GGA-PBE predicts that Ga4N3Bi in P-4m2 has a heat of formation of -0.15 eV atom⁻¹.
WC gives Na2TaNbO6 in Pmm2 (remark: doubtful: it includes the strain energy of another functional's geometry) a heat of formation of -2.77 eV atom⁻¹.
GGA-PBE predicts that HgCdSeTe in R3m, rhombohedral has a heat of formation of -0.33 eV atom⁻¹.
r²SCAN predicts that In₂NSb in P-4m2, tetragonal has a heat of formation of 0.17 eV atom⁻¹.
GGA-PBE predicts that LuFe₂ in Fd-3m, cubic (remark: doubtful: it includes the strain energy of another functional's geometry) has a heat of formation of -0.12 eV atom⁻¹.
r²SCAN predicts that InNbTe₄ in Imma, orthorhombic has a heat of formation of -0.34 eV atom⁻¹.
Experiment gives ZnSO4 (orthorhombic, Pnma) a formation enthalpy of -982.8 kJ/mol (298 K). revPBE gives zinc sulfate in F-43m, cubic (remark: doubtful: it includes the strain energy of another functional's geometry) a heat of formation of -1.18 eV atom⁻¹.
r2SCAN+D3(BJ) gives ordered PtS₀.₇₅Se₁.₂₅ in P3m1, trigonal (P3m1 ordering, 12% unlike pairs) a heat of formation of -0.46 eV atom⁻¹.
DFT-LDA gives CuGaAl in Fmmm a heat of formation of -0.12 eV atom⁻¹.
Experiment gives Zr2Ni (I4/mcm) a formation enthalpy of -93.5 kJ/mol, or -0.323 eV per atom (by direct synthesis calorimetry). SevenNet-l3i5 (machine-learned potential) predicts that Zr₂Ni in I4/mcm, tetragonal has a heat of formation of -0.33 eV atom⁻¹.
r²SCAN gives Pb₂ZrSnO₆ in Amm2, orthorhombic a heat of formation of -2.19 eV atom⁻¹.
PET-OMAD-S (machine-learned potential) predicts that Sn₄Ge₃C in P-43m, cubic has a heat of formation of 0.33 eV atom⁻¹.
PET-OMat-S (machine-learned potential) predicts that HgGaTe2 in R-3m has a heat of formation of -0.11 eV atom⁻¹.
GGA-PBEsol predicts that ordered In₀.₅Ga₀.₅Sb in P3m1, trigonal has a heat of formation of -0.07 eV atom⁻¹.
r2SCAN+D3(BJ) predicts that ordered WSe₀.₇₅Te₁.₂₅ in Pm, monoclinic has a heat of formation of -0.23 eV atom⁻¹.
GGA-PBEsol predicts that K₅Cd₂As₃ in I4/mmm, tetragonal has a heat of formation of -0.23 eV atom⁻¹.